Calculations on enargite-type Cu3PS4 (with r2SCAN cell and atomic positions) with r2SCANh yield a computed minimum vertical gap between the valence and conduction bands of 2.15 eV. With r2SCANh, we obtain for B3Cd4GdO10 (Cm) a computed minimum vertical gap between the valence and conduction bands of 3.59 eV. Calculations on FeSi-type OsSi with HSE06, corrected for spin-orbit coupling yield a computed minimum vertical gap between the valence and conduction bands of 0.83 eV. Measurements on OsSi (P213) find a band gap of 0.34 eV (direct). With HSEsol, we obtain for 1T-Cl2V a computed minimum vertical gap between the valence and conduction bands of 4.15 eV. With G₀W₀@r2SCAN, plus r2SCAN's shift by spin-orbit coupling, we obtain for AgBiP2Se6 (R-3) (based on the r²SCAN-rVV10 crystal structure) a computed minimum vertical gap between the valence and conduction bands of 1.86 eV. In experiments on it, the smallest direct gap is 1.67 eV (20 K, micro-thermoreflectance). With r2SCANh, we obtain for rock-salt MnO (Fm-3m) (on the r2SCAN+U structure) a computed minimum vertical gap between the valence and conduction bands of 3.29 eV. With r2SCANh, we obtain for melilite-type Ca2O7Si2Zn a computed minimum vertical gap between the valence and conduction bands of 5.98 eV. With r2SCAN0, we obtain for CdFe2O4 spinel ferrite (at the r2SCAN+U geometry) a computed minimum vertical gap between the valence and conduction bands of 4.82 eV. Experiment gives CdFe2O4 (alloy, Fd-3m) a smallest direct gap of 2.1 eV (film, 130 nm, optical absorption). Calculations on Mg2Si (Fm-3m) with BEEF-vdW yield a computed minimum vertical gap between the valence and conduction bands of 2.01 eV. Measurements on Mg2Si (Fm-3m) find a smallest direct gap of 2.17 eV (roughly, at 77 K, by reflectivity). With PBE0, we obtain for Be3Al2Si6O18 (P6/mcc) a computed minimum vertical gap between the valence and conduction bands of 8.08 eV. In the lab, Be3Al2Si6O18 (P6/mcc) shows a band gap of 8.9 eV (single crystal, 300 K, estimate from VUV reflection and luminescence excitation spectra). Calculations on alpha-Sb2Te3 with r2SCANh yield a computed minimum vertical gap between the valence and conduction bands of 0.84 eV. With r2SCAN+rVV10, we obtain for pseudo-hollandite Cr5Se8Tl a computed minimum vertical gap between the valence and conduction bands of 0.62 eV. Calculations on GaLiO2 (Pna2_1) (with r2SCAN cell and atomic positions) with G₀W₀@r2SCAN yield a computed minimum vertical gap between the valence and conduction bands of 6.20 eV. When it is measured, the band gap is 5.6 eV (powder, optical band gap). With r2SCANh, we obtain for alpha-O8P2Sr3 a computed minimum vertical gap between the valence and conduction bands of 7.56 eV. With G₀W₀@r2SCAN, we obtain for BiCdClO2 (P2_1/m) (based on the r²SCAN-rVV10 crystal structure) a computed minimum vertical gap between the valence and conduction bands of 4.73 eV. Calculations on Al6BeO10 (P2_1/c) with r2SCANh yield a computed minimum vertical gap between the valence and conduction bands of 7.41 eV.